First-principles data

| Crystal | Functional | Atomic volume [Å3/atom] | lab value |
|---|---|---|---|
| willemite-type zinc germanate | PBE0 | 13.4 | volume 13.41 Å³/atom (diffraction) |